At the r2SCAN level, ScHf3Si4 (space group Pm) shows a mean atomic volume of 17.1 Å³ per atom.
Measurements on GaN (P63mc) find a volume of 11.52 Å³/atom (diffraction). According to r2SCAN, cubic GaN has a mean atomic volume of 11.4 Å³ per atom.
According to r2SCAN, CuKTe2 (space group P4/nmm, #129) has a mean atomic volume of 29.6 Å³ per atom.
At the HSE06 level, N6ScY5 (space group C2/m, #12) shows a mean atomic volume of 14.0 Å³ per atom.
Experimentally, CuInTe2 (I-42d) has a volume of 29.33 Å³/atom (diffraction). According to r2SCAN+rVV10, chalcopyrite CuInTe2 has a mean atomic volume of 29.9 Å³ per atom.
According to r2SCAN+U, O3TiV (space group R3c, #161) has a mean atomic volume of 10.4 Å³ per atom.
At the r2SCAN+rVV10 level, Mo12NiSi3 (space group Pmmm, #47) shows a mean atomic volume of 14.4 Å³ per atom.
At the PBE0 level, Al4GeO8 (space group C2/m, #12) shows a mean atomic volume of 9.9 Å³ per atom.
At the r2SCAN+D4 level, GeTe2 (space group P-3m1, #164) shows a mean atomic volume of 27.2 Å³ per atom.
According to r2SCAN, Dy3GaTe2 (space group C2/m) has a mean atomic volume of 28.2 Å³ per atom.
According to r2SCAN, Li5O4Sc (space group P2/m, #10) has a mean atomic volume of 8.8 Å³ per atom.
Measurements on Zr2CuSb3 (P-4m2) find a volume of 22.51 Å³/atom (diffraction). According to r2SCAN+rVV10, Zr2CuSb3 (space group P-4m2) has a mean atomic volume of 21.9 Å³ per atom.
According to r2SCAN, ordered Mg0.8Zn0.2Se (space group P21, #4) has a mean atomic volume of 25.6 Å³ per atom.
According to r2SCAN+rVV10, In3Se2 (space group R-3m, #166) has a mean atomic volume of 30.1 Å³ per atom.
At the r2SCAN+rVV10 level, AsS2Te (space group P1, #1) shows a mean atomic volume of 29.1 Å³ per atom.
As measured, MnPt (P4/mmm) has a volume of 14.66 Å³/atom (diffraction). According to r2SCAN, L10 MnPt has a mean atomic volume of 14.7 Å³ per atom.
According to r2SCAN, MnNi4 (space group I4/m) has a mean atomic volume of 11.1 Å³ per atom.
According to r2SCANh, Al3BaErN4O3Si (space group P63mc, #186) has a mean atomic volume of 12.4 Å³ per atom.
According to r2SCANh, GaO6SbSr2 (space group I4/m, #87) has a mean atomic volume of 12.1 Å³ per atom.
At the HSEsol level, CsLuRb2Te3 (space group C2/m, #12) shows a mean atomic volume of 48.4 Å³ per atom.
According to r2SCAN, AuCaMg (space group Pnma, #62) has a mean atomic volume of 23.5 Å³ per atom.
Experimentally, O2SrZn (Pnma) has a volume of 13.90 Å³/atom (diffraction). At the r2SCAN level, O2SrZn (space group Pnma, #62) shows a mean atomic volume of 13.8 Å³ per atom.
According to r2SCAN+rVV10, S2Sc4Te (space group Cmcm, #63) has a mean atomic volume of 20.2 Å³ per atom.
At the r2SCAN+U level, Ca2MnO6Ti (space group P21/c, #14) shows a mean atomic volume of 10.7 Å³ per atom.
At the vdW-DF-cx level, Ta3Te2 (space group I4/mmm, #139) shows a mean atomic volume of 21.9 Å³ per atom.
According to r2SCAN, Pd6ZnZr (space group P4/mmm, #123) has a mean atomic volume of 15.3 Å³ per atom.
At the HSE06+D3 level, As2DyK3S8 (space group C2/c, #15) shows a mean atomic volume of 25.5 Å³ per atom.
At the r2SCAN level, yavapaiite-type BaO8P2Ti shows a mean atomic volume of 13.9 Å³ per atom.
According to HSE06, KMgAs (space group P4/nmm) has a mean atomic volume of 26.9 Å³ per atom.
At the r2SCAN level, Nb3S6Ti (space group P6322, #182) shows a mean atomic volume of 18.2 Å³ per atom.
According to r2SCAN+rVV10, Sr3Al2P4 (space group C2/c) has a mean atomic volume of 24.7 Å³ per atom.
According to HSE06, InS6Sc3 (space group I41/amd, #141) has a mean atomic volume of 23.0 Å³ per atom.